vdW-DF-cx run on orthorhombic Ge3 Ni1 Y1 in #65 finished: volume = 17.6 Å³ per atom
rVV10 run on AlB2-type TaB2 in P6/mmm finished: volume = 9.3 Å³ per atom [experiment: volume = 8.98 Å³/atom (diffraction)]
PBE0 run on defect chalcopyrite HgGa2Se4 finished: volume = 26.2 Å³ per atom
rVV10, Reuss's bound, as under hydrostatic pressure run on NaNO2 in Imm2 finished: bulk modulus = 30 GPa [experiment: bulk modulus = 21.9 GPa (single crystal, diamond-anvil single-crystal XRD)]
GLLB-SC run on monoclinic In6 S7 in #11, on the r2SCAN structure finished: calculated band gap = 0.65 eV [experiment: band gap = 0.64 eV (single crystal, electrical conductivity and Hall coefficient against temperature)]
SCAN run on trigonal As2 Mn2 Sr1 in #164 finished: volume = 22.8 Å³ per atom
r2SCAN0 run on Ruddlesden-Popper Sr2TiO4 in #139 finished: lattice constant a = 3.865 Å, lattice constant c = 12.523 Å [experiment: a = 3.886, c = 12.592 Å (tetragonal layered perovskite, reference powder diffraction card, X-ray diffraction)]
vdW-DF2 run on orthorhombic C1 Cs1 N1 S1 in #62 finished: energy of formation = -0.62 eV per atom [experiment: formation enthalpy = -0.542 eV/atom (298 K, thiocyanate)]
r2SCANh run on Ag2CrO4 in Pnma finished: calculated least direct gap = 2.45 eV
r2SCANh run on orthorhombic Be4 H2 O9 Si2 in #36 finished: calculated least direct gap = 7.76 eV
BLYP run on cubic SrF2 in Fm-3m finished: lattice constant a = 5.908 Å [experiment: a = 5.794 Å (fluorite type (C1))]
revPBE run on alpha-Al2O3 in #167 finished: elastic constant C33 = 439 GPa, elastic constant C44 = 124 GPa, elastic constant C66 = 145 GPa [experiment: C33 = 498.1 GPa (single crystal, 300 K), C44 = 147.39 GPa (trigonal, single crystal, 300 K), C66 = 168 GPa (corundum, single crystal, adiabatic)]